First-principles data

Compound & Symmetry & System & Method & Atomic volume [Å³ per atom] & experimental value \\
\hline
NiIrGeSi & Pm & (001)-plane biaxial strain: -0.75% & PBEsol & 13.6 & - \\
laurite (ruthenium disulfide) & - & - & PBEsol & 14.5 & volume = 14.72 Å³/atom (diffraction) \\
scandium indium nitride ScInN2 & P4/mmm & under uniaxial strain of +1.2% in the [110] direction & PBEsol & 12.0 & - \\
strontium subnitride (Sr2N) & R-3m & - & PET-OMAD-S (machine-learned potential) & 30.5 & - \\
zinc mercury telluride ZnHgTe2 & P-4m2 & - & Stillinger-Weber (force field) & 30.9 & - \\
vanadium iridium nickel silicide V2IrNiSi2 & R3m & - & PBEsol & 14.4 & - \\
MoSiC2 & P6_3mc & (0001)-plane biaxial strain: -1% & MACE-MPA-0 (machine-learned potential) & 11.5 & - \\
cubic perovskite HgCsCl3 & - & under uniaxial strain of +0.75% in the [110] direction & PBEsol+D3 & 29.5 & unstrained HgCsCl3 (Pm-3m): volume = 32.20 Å³/atom (diffraction) \\
vacancy-ordered double perovskite rubidium hexabromotellurate & Fm-3m & - & PBEsol & 33.8 & - \\
ZrSi3Ge4 & Pmm2 & - & PBEsol & 23.0 & - \\
LaNi4Al8 intermetallic & I4/mmm & - & PBE & 14.9 & - \\
hafnium titanium silicide HfTiSi4 & Amm2 & under uniaxial strain of -1.5% in the [100] direction & PET-OMAD-S (machine-learned potential) & 14.8 & - \\